Computed values

- SnGeSTe [R3m], (11-20) surface, 4.1 Å film: PBE IP 4.78 eV
- InGaPSb [R3m], (11-20) surface, 6.4 Å film: PBEsol IP 4.85 eV
- rhombohedral antimony(III) selenide, ultrathin sheet, 3-layer: r2SCAN+D4 IP 5.29 eV [experiment: Sb2Se3 (orthorhombic, Pbnm setting, Pnma): ionisation energy = 5.13 eV ((100) face, XPS valence band edge and secondary electron cut-off)]
- monoclinic CdBiS$_{2}$Br [C2/m, no. 12], (100) facet, 19.9 Å thick: HSE06@PBE IP 5.63 eV
- SrMgSe2 [P4/mmm], (110) surface, 5.9 Å film: r2SCAN IP 4.93 eV
- ZrGeO4 [Cmmm], (100) surface, 9.8 Å film: PBE IP 7.41 eV
- AlBN2 [P3m1], (11-20) surface, 8.6 Å film: r2SCAN+rVV10 IP 5.36 eV
- ordered In$_{0.5}$Ga$_{0.5}$Se, ultrathin sheet: revPBE (remark: doubtful) IP 5.81 eV
- Bi$_{2}$Sb$_{4}$Se$_{9}$, ultrathin sheet: PBEsol IP 5.50 eV
- tetragonal ordered Ca$_{0.5}$Sr$_{0.5}$O$_{2}$ [I422, no. 97], (100) facet, 9.7 Å thick: PBE0@PBE IP 5.46 eV
- rhombohedral LaYGeI$_{2}$ [R3m, no. 160], ultrathin sheet, 1L nanosheet: HSE06 (remark: doubtful) IP 4.85 eV
- wurtzite cadmium(II) telluride, (10-10) facet, 8.1 Å thick: revPBE IP 5.29 eV [experiment: CdTe (phase not stated): ionisation energy = 5.78 eV (p-type, quoted as hole affinity)]
- monoclinic yttrium orthotantalate (YTaO$_{4}$) [P2$_{1}$, no. 4], (100) facet, 5.1 Å thick: HSE06@PBE IP 7.92 eV
- rhombohedral indium(II) telluride (InTe) [R3m, no. 160], ultrathin sheet, 1L nanosheet: r2SCAN+D3(BJ) IP 5.71 eV
- cristobalite-like germanium(IV) selenide [I-42d, no. 122], (110) facet, 10.2 Å thick: PBEsol IP 6.06 eV
- zinc-blende SiGe [F-43m], (110) surface, 7.8 Å film, hydrogen-capped: PBE IP 4.61 eV
- Ge2NI [Pmn21], sheet, 1 layer: LDA IP 5.36 eV
- Al2NP [R3m], (11-20) surface, 3.5 Å film: PBEsol IP 5.90 eV
- Mg2Ge3O8 [C2/m], (100) surface, 14.6 Å film: PBEsol IP 5.50 eV
- 1T-stannic selenide, ultrathin sheet, 1L nanosheet: r2SCAN+D3(BJ) IP 6.29 eV
- wolframite-type zinc tungsten oxide, (001) facet, 7.5 Å thick: PBE IP 7.56 eV
- monoclinic PdSeS [P2$_{1}$/c, no. 14], (001) facet, 5.8 Å thick: PBE IP 5.19 eV
- monoclinic Hg$_{6}$SeTe$_{5}$ [Cm, no. 8], (010) facet, 6.8 Å thick: LDA IP 5.15 eV
- orthorhombic InGa$_{2}$As$_{3}$ [Imm2, no. 44], (100) facet, 6.1 Å thick: PBE IP 4.93 eV
- rhombohedral ordered Mg$_{0.5}$Hg$_{0.5}$Te [R3m, no. 160], (11-20) facet, 4.6 Å thick: PBEsol IP 5.46 eV
- Ga2TeSe [P63mc], sheet, 4 layers: PBE+D3 (remark: doubtful) IP 4.23 eV
- trigonal Mg$_{2}$H$_{2}$O$_{3}$ [P-3m1, no. 164], ultrathin sheet, 3-layer: PBEsol+D3 IP 3.81 eV
- HfTiO4 [C2/m], (100) surface, 10.3 Å film: r2SCAN+rVV10 IP 6.23 eV
- hexagonal lead diiodide (PbI$_{2}$) [P6$_{3}$mc, no. 186], ultrathin sheet, 3-layer: HSE06@PBE IP 6.59 eV
- orthorhombic tridymite (silicon(IV) oxide) [C222$_{1}$, no. 20], (110) facet, 13.0 Å thick: PBE IP 6.46 eV [experiment: SiO2 (amorphous): ionisation energy = 9.4 eV]
- rhombohedral ordered Si$_{0.25}$Ge$_{0.75}$ [R3m, no. 160], (11-20) facet, d$_{slab}$ = 6.0 Å, hydrogen termination: HSE06@PBE IP 5.05 eV
- orthorhombic barium carbonate (BaCO$_{3}$) [Pnma, no. 62], (001) facet, 17.7 Å thick: PBE IP 4.09 eV